Q: What does r2SCAN+rVV10 give for Cd2Sn2Sb3P (space group C2)?
A: The volume is 31.9 Å³ per atom.

Task: estimate the DFT (r2SCAN) result for Fe (space group Im-3m) (no spin).
Answer: volume 10.2 Å³ per atom
In the lab, Fe (Im-3m) shows a volume of 11.77 Å³/atom (300 K, diffraction).

Q: What does DFT (r2SCAN) give for Ca4LaO(BO3)3 (LaCOB) (space group Cm)?
A: The volume is 12.9 Å³ per atom.
As measured, Ca4LaO(BO3)3 (Cm) has a volume of 13.01 Å³/atom (diffraction).

Q: What does r2SCAN+rVV10 give for Mg4Hg11CrS16 (space group I-42m)?
A: The volume is 24.4 Å³ per atom.